HfNi$_{2}$Si$_{2}$ in No. 69 was studied in PET-OMAD-S (machine-learned potential), where its K$_{0}$ equals 176 GPa.

Within PBE+D3, boron monophosphide (BP) in No. 194 is found to have an average volume per atom of 10 Å³ per atom. Experiment gives BP (F-43m) a volume of 11.77 Å³/atom (diffraction).

antifluorite dipotassium telluride (+1% strain applied along the [001] axis) was studied in WC (remark: doubtful), where its reciprocal of the direction-averaged inverse hole effective mass equals 8.486 m0.

Within r²SCAN, cadmium(II) oxide (CdO) in No. 225 (P = 6 GPa) is found to have a lattice parameter a of 4.648 Å, a density of 8.493 g/cc, a ⟨d$_{NN}$⟩ of 2.324 Å, a minimum first-shell distance around Cd of 2.324 Å, a distance from Cd to its farthest first-shell neighbor of 2.324 Å and a volume change of -3.633 %. In the lab, CdO (Fm-3m) at ambient pressure shows a density of 8.15 g/cm³ (293 K, crystalline). In the lab, CdO (cubic, Fm-3m) at ambient pressure shows a = 4.68 Å.